Simulation summary

DFT (LDA) predicts that Ag3Ga (Pm-3m) (-0.8% (111) biaxial strain) has a volume of 15.7 Å³ per atom.

DFT (r2SCAN) predicts that InGa6As5Sb2 (Imm2) (under 3 GPa) has a volume of 24.1 Å³ per atom.

vdW-DF gives h-ZrRuP (P-62m) a volume of 16.0 Å³ per atom.

DFT-PBEsol predicts that Zn4S2SeTe (I-4) has a volume of 21.9 Å³ per atom.

PET-MAD-S 1.6 (machine-learned potential) predicts that TlInS (P3m1) has a volume of 27.6 Å³ per atom.

DFT (r2SCAN) predicts that ScInBiO2 (I4mm) (-1.2% biaxial strain in the (001) plane) has a volume of 18.0 Å³ per atom.

DFT (LDA) predicts that LuTaO4 (Cmc21) has a volume of 12.7 Å³ per atom. When LuTaO4 (P2/c) is measured, the volume is 11.92 Å³/atom (diffraction).

r2SCAN+SOC gives TiPdZnAl (F-43m) a volume of 14.8 Å³ per atom.

PET-OMAD-S (machine-learned potential) predicts that AlAsO4 (Cmmm) has a volume of 9.2 Å³ per atom. In the lab, AlAsO4 (P3121) shows a volume of 13.61 Å³/atom (173 K, diffraction).

PET-OMAD-S (machine-learned potential) gives In2Al2PSb3 (P-4m2) a volume of 29.4 Å³ per atom.

DFT (LDA) gives In3Bi2 (C2/m) a volume of 30.9 Å³ per atom.

DFT (r2SCAN) gives BaS2 (I4/mcm) a volume of 27.8 Å³ per atom. As measured, BaS2 (C2/c) has a volume of 29.04 Å³/atom (diffraction).

DFT (r2SCAN) predicts that ReAlSn (P4/nmm) has a volume of 16.7 Å³ per atom.

PET-OMat-S (machine-learned potential) predicts that HfCoNiSi3 (R3m) has a volume of 14.6 Å³ per atom.

Hartree-Fock predicts that NaSbSe2 (R-3m) (+1.5% biaxial strain in the (11-20) plane) has a volume of 28.5 Å³ per atom.

DFT (r2SCAN) predicts that Pb4GeSn3 (Cmm2) has a volume of 36.9 Å³ per atom.

DFT (r2SCAN) gives CsBe4P3 (P4/mmm) a volume of 17.1 Å³ per atom.

DFT (r2SCAN) predicts that La2InFeO6 (R-3) (remark: not the ground state) has a volume of 13.1 Å³ per atom.

MS1 predicts that Zr2Tl (I4/mmm) has a volume of 22.9 Å³ per atom.

PET-MAD-S 1.6 (machine-learned potential) gives NbNiPt (C2/c) (+4.5% biaxial strain in the (001) plane) a volume of 15.2 Å³ per atom.

DFT (r2SCAN) gives GePb2Te3 (P-3m1) (under 2 GPa) a volume of 30.7 Å³ per atom.

MS-PBEl predicts that β-CoAl (+1% (111) biaxial strain) has a volume of 11.5 Å³ per atom.

rVV10 predicts that BaSrGe4As4 (P2/m) has a volume of 26.4 Å³ per atom.

DFT-PBEsol gives Hf4ZnAlO2 (P-6m2) (remark: doubtful: it relaxed to a cell whose proportions differ from the given one's by over 8%) a volume of 15.2 Å³ per atom.

LAK predicts that L12 Mn3Ge (Pm-3m) (-1% biaxial strain in the (001) plane) (remark: doubtful) has a volume of 15.8 Å³ per atom.

DFT (r2SCAN) gives Ca3SiO (Imma) (-3.6% uniaxial deformation along [010]) a volume of 20.3 Å³ per atom. Measurements on unstrained Ca3SiO (Pnma) find a volume of 20.98 Å³/atom (diffraction).

DFT (r2SCAN) predicts that NbNi2Ga (P4/mmm) has a volume of 13.0 Å³ per atom.

DFT-PBEsol gives orthorhombic BaSi2 (Pnma) (+1.6% biaxial strain in the (010) plane) a volume of 28.3 Å³ per atom. As measured, unstrained BaSi2 (Pnma) has a volume of 29.03 Å³/atom (diffraction).

SevenNet-0 (machine-learned potential) predicts that Cs2PbCl2Br2 (I4/mmm) has a volume of 42.9 Å³ per atom.

DFT (r2SCAN) gives WNi6In (P4/mmm) a volume of 12.1 Å³ per atom.

DFT-PBEsol predicts that Au5Ge (P-1) has a volume of 17.2 Å³ per atom.

DFT-PBEsol gives Lu3Al (Pm-3m) a volume of 23.9 Å³ per atom.